Computed values

[DFT (PBE)] orthorhombic AlGaInP3 in Imm2, #44, (010) face, 8.0 Å film: E_vac − E_CBM = 4.1 eV
[DFT (PBE)] cubic TaW in Pm-3m, #221, (110) face, 4.6 Å film: DOS within ~0.2 eV of EF = 1.315 states/eV per atom
[DFT (PBEsol)] CuAl2-type AgIn2, (101) face, 11.2 Å film (remark: doubtful): DOS within ~0.2 eV of EF = 0.372 states/eV per atom
[DFT (PBEsol)] cubic RuSbTa in F-43m, #216, Mn on the Ru site (Mn_{Ru}), 1 in 8 (remark: doubtful): substitutional energy = 0.9 eV
[PET-MAD-S 1.6+D3(BJ) (machine-learned potential)] rhombohedral HfS6TiZr in R3, #146: Hill shear modulus = 26.16 GPa, modulus of elasticity (Hill average) = 64.58 GPa, c11 = 141.1 GPa, c12 = 27.78 GPa, c13 = 11.58 GPa, c33 = 43.06 GPa
[DFT (PBE)] MnP-type PtSi: V/N = 15 Å3/atom; vs measured: volume = 14.79 Å³/atom (diffraction)
[DFT (PBEsol)] orthorhombic MoSi6Ti2 in C222, #21, (001) face, 19.4 Å film: DOS within ~0.2 eV of EF = 0.515 states/eV per atom
[DFT (PBEsol)] orthorhombic O3PbS in Pnma, #62, (001) face, 10.2 Å film: mean nearest-neighbour (NN) spacing = 1.737 Å, film thickness measured between the outermost atomic centers = 9.609 Å, minimum nearest-neighbour distance = 1.508 Å
[PBE+D3(BJ)] monoclinic ordered Zr0.5Ti0.5Se2 in P2/m, #10, 2D sheet, 2 layers: mean nearest-neighbour (NN) spacing = 2.586 Å, thickness t measured between outermost atomic centres = 9.211 Å, average interlayer spacing = 5.990 Å
[PBE+D3(BJ)] Pb2Si4C5Ge in Cm (remark: doubtful: it includes the strain energy of another functional's geometry): heat of formation = 0.5 eV atom⁻¹
[r2SCAN meta-GGA] wurtzite HgS, (10-10) face, 14.4 Å film: calculated lowest direct band-gap energy E_dir = 0.545 eV; vs measured: bulk HgS (cinnabar (alpha), P3121): band gap = 2.1 eV (direct)
[revPBE+D3(BJ)] CdZnO2 in P-4m2, neutral Cu interstitial, 32-atom cell, from the pure elements (remark: doubtful: it includes the strain energy of another functional's geometry): ΔEf = 1.9 eV
[r2SCAN+D3(BJ)] monoclinic ordered InTe0.5Se0.25S0.25 in Cm, #8, 2D sheet, 1 layer: heat of formation = -0.5 eV atom⁻¹
[MACE-MPA-0 (machine-learned potential)] Si2GeSn in P-4m2, Ga substituting for Sn, under +2% of biaxial strain in the (001) plane, 1 in 8: substitutional energy = 0.0 eV
[DFT (PBE)] rhombohedral ordered W0.5Mo0.5B2 in R3m, #160, (11-20) face, 6.0 Å film: DOS within ~0.2 eV of EF = 0.419 states/eV per atom
[revPBE] HfZrN2 in P-6m2 (remark: doubtful): Fermi velocity averaged over the Fermi surface = 4.810 10⁵ m/s